wolfram (W) by GFN1-xTB (tight binding) -> longitudinal speed of sound in a polycrystal 5.130 km/s, transverse speed of sound in a polycrystal 2.799 km/s, elastic Debye temperature 360.8 K; vs measured: longitudinal speed of sound 5410 m/s, transverse speed of sound 2.873 km/s, Debye temperature 400 K (compiled low-temperature limit)
Mo3Al (Fm-3m) by EAM (force field) -> longitudinal speed of sound in a polycrystal 5.818 km/s, transverse speed of sound in a polycrystal 3.057 km/s, elastic Debye temperature 401.8 K
L12 LaPd3 (Pm-3m) by DFT-PBE -> longitudinal speed of sound in a polycrystal 4.131 km/s, transverse speed of sound in a polycrystal 2.152 km/s, elastic Debye temperature 267.5 K
TaRu3 (Pm-3m) by MACE-MPA-0 (machine-learned potential) -> longitudinal speed of sound in a polycrystal 5.580 km/s, transverse speed of sound in a polycrystal 2.966 km/s, elastic Debye temperature 399.8 K
metallic silver (Ag) by GFN1-xTB (tight binding) -> longitudinal speed of sound in a polycrystal 3.890 km/s, transverse speed of sound in a polycrystal 1.568 km/s, elastic Debye temperature 198.4 K; vs measured: longitudinal speed of sound 3.7 km/s, transverse speed of sound 1590 m/s (from measured elastic properties), Debye temperature 225 K (fcc)
rock-salt zinc monosulfide (Fm-3m) by DFT-PBEsol -> longitudinal speed of sound in a polycrystal 5.701 km/s, transverse speed of sound in a polycrystal 3.132 km/s, elastic Debye temperature 413.9 K; vs measured: ZnS (phase not stated): Debye temperature 315 K (calorimetric, low-temperature limit); ZnS (sphalerite, F-43m): longitudinal speed of sound 5.38 km/s (isotropic polycrystal average), transverse speed of sound 2.56 km/s (mean value for mineral)
cubic rubidium hexaiodopalladate(IV) (Rb₂PdI₆) (Fm-3m) by PET-OMat-S (machine-learned potential) -> longitudinal speed of sound in a polycrystal 1.781 km/s, transverse speed of sound in a polycrystal 0.951 km/s, elastic Debye temperature 91.19 K
rock-salt chromium(III) nitride by AM05 (remark: not the ground state; doubtful) -> longitudinal speed of sound in a polycrystal 7.815 km/s, transverse speed of sound in a polycrystal 4.067 km/s, elastic Debye temperature 671.4 K
Pt3Al (Pm-3m) by MACE-MPA-0 (machine-learned potential) -> longitudinal speed of sound in a polycrystal 4.551 km/s, transverse speed of sound in a polycrystal 2.265 km/s, elastic Debye temperature 306.2 K
CsCl-type YRh by DFT-PBEsol -> longitudinal speed of sound in a polycrystal 4.570 km/s, transverse speed of sound in a polycrystal 2.130 km/s, elastic Debye temperature 266.0 K
Ru2GeSi (Fm-3m) by SevenNet-l3i5 (machine-learned potential) -> longitudinal speed of sound in a polycrystal 5.536 km/s, transverse speed of sound in a polycrystal 1.812 km/s, elastic Debye temperature 259.0 K
NaCl-type stannous selenide by DFT (r2SCAN) -> longitudinal speed of sound in a polycrystal 4.000 km/s, transverse speed of sound in a polycrystal 2.314 km/s, elastic Debye temperature 254.1 K; vs measured: SnSe (Pnma): longitudinal speed of sound 2730 m/s (ultrasonic pulse echo), transverse speed of sound 1250 m/s (ultrasonic pulse echo); SnSe (phase not stated): Debye temperature 210 K (80 K)